With DFT (PBEsol), we obtain for tetragonal RuIrCo<sub>2</sub> (#123) (in the TaIrCo<sub>2</sub> lattice) a theoretical band-gap energy of 0.00 eV.
Calculations on 3R-MoSSe with PBEsol+SOC yield a theoretical band-gap energy of 0.60 eV. As measured, MoSSe (P3m1) has an optical gap of 1.68 eV (film, 1 layer, photoluminescence).